Calculated properties

According to SevenNet-l3i5 (machine-learned potential), a C substitutional on N (next to 3 La and 3 Y) in LaY2N3 [P-3m1] (substitution level 1/12) has a substitution energy of 3.44 eV.

At the PBE level, the (0 1 0) face of TiTaSi4 [Amm2] (film 3.6 angstroms in thickness) shows a surface energy γ of 1.97 J/m².

At the LDA level, a neutral Pb-on-Al antisite defect in Pb2AlNbO6 [P4/mmm] (supercell of 40 atoms) (remark: doubtful) shows a total spin moment per cell of 0.104 μ_B and a largest on-site spin moment of 0.010 μ_B.

At the GFN1-xTB (tight binding) level, Nb2W2SSe7 [Pm] shows a density of states within about 0.4 eV of the Fermi energy of 0.532 states/eV per atom, a G_Hill of 20.87 GPa, a Young's modulus (Voigt–Reuss–Hill average) of 55.53 GPa and a Poisson's ratio (Voigt–Reuss–Hill average) of 0.330.

According to SCAN, a sheet of VSSe [P3m1] (3 layers) has an electron work function of 5.01 eV.

At the TPSS level, a Zr substitutional on Nb (site 4 of 4) in Ta2Nb4AsP5 [Imm2] (25% Zr doping) shows a calculated HOMO-LUMO gap of 0.000 eV.

At the vdW-DF-cx level, WO2 [P21/c] (remark: doubtful: it includes the strain energy of another functional's geometry) shows an E_form of -1.86 eV atom⁻¹. Experiment gives it a formation enthalpy of -589.5 kJ/mol, or -2.037 eV/atom (monoclinic, 298 K).

At the r2SCAN level, rock-salt RbH shows an a of 6.004 Å. As measured, it has a = 6.037 Å (X-ray diffraction).